Calculated properties

We ran rVV10 on HfZrS3Se (space group Pm) and found that its volume per atom is 23.7 Å³ per atom.

We ran GFN1-xTB (tight binding) on WRh₇ (space group Fm-3m) and found that its volume per atom is 14.4 Å³ per atom.

When RbBH₄ (space group F-43m) (fixed CsBH₄ cell) is calculated with DFT-HSE06, the nearest-neighbor distance averaged over all atoms is 1.548 Å and the average nearest-neighbor distance at the 12-coordinate Rb site is 3.136 Å.

When Cd4ZnSTe4 (space group R3m) (-0.5% biaxial strain in the (11-20) plane) is calculated with DFT-r2SCAN, the volume per atom is 31.6 Å³ per atom.

When MgHg₃SeSTe₂ (space group Pm) is calculated with DFT-r2SCAN (remark: doubtful: the gap is so narrow that the bands may be crossed or inverted), the calculated VBM–CBM gap is 0.08 eV.

When GaAsO₄ (space group C222₁) is calculated with r2SCAN+D3(BJ)-ATM, the average ε_∞ is 2.801 and the directionally averaged long-wavelength refractive index is 1.674.

We ran r2SCAN+SOC on SrMg₃La₂ (space group P4/mmm) and found that its ΔE_f is -0.10 eV per atom.

We ran rVV10 on AsO2 (space group Im-3m) (remark: without LO-TO splitting) and found that its ω_max(Γ) is 495 cm-1.

When Fr6S2IBr (space group P-6m2) is calculated with PET-MAD-S 1.6 (machine-learned potential), the volume per atom is 54.9 Å³ per atom.

We ran DFT-r2SCAN on Mg2AgGaS4 (space group I-42m) and found that its a-axis length is 5.738 Å, its lattice parameter c is 10.74 Å, its calculated density is 3.328 g/cm³ and its nearest-neighbor distance averaged over all atoms is 2.360 Å.

When Al₅NP₄ (space group I-4) is calculated with PET-OMAD-S (machine-learned potential), the lowest ω_opt(Γ) (< 0 if imaginary) is 151.8 cm-1, the average lattice thermal conductivity at 300 K is 42.11 W m⁻¹ K⁻¹, the κ_L perpendicular to c at 300 K is 42.91 W m⁻¹ K⁻¹, the c-axis lattice thermal conductivity at 300 K is 40.50 W m⁻¹ K⁻¹ and the average κ_L at 300 K (isotopically pure) is 42.11 W m⁻¹ K⁻¹.

When CsCl-type FeSi (+2% (001) biaxial strain) is calculated with HISS (remark: without LO-TO splitting), the ω_max(Γ) is 315 cm-1. In experiments on unstrained FeSi (cubic, P213), the highest zone-centre phonon is 466 cm⁻¹ (single crystal, 20 K, infrared reflectivity with Kramers-Kronig analysis).

When MgLu₂HfO₆ (space group R3) is calculated with DFT-r2SCAN, the volume per atom is 12.4 Å³ per atom.

We ran PET-OMat-S (machine-learned potential) on TiNb2Mo (space group F-43m) and found that its ΔE_f is 0.00 eV per atom.

When RuAl (space group P4mm) is calculated with DFT-HSE06, the calculated VBM–CBM gap is 0.00 eV. As measured, RuAl (Pm-3m) has a band gap of 0 eV (metallic, no gap).

We ran PBE0 on stannite Cu₂HgGeS₄ (space group I-42m) and found that its calculated direct gap E_g,dir is 1.766 eV. Experiment gives Cu2HgGeS4 (high-temperature orthorhombic, Pmn21) a band gap of 1.6 eV.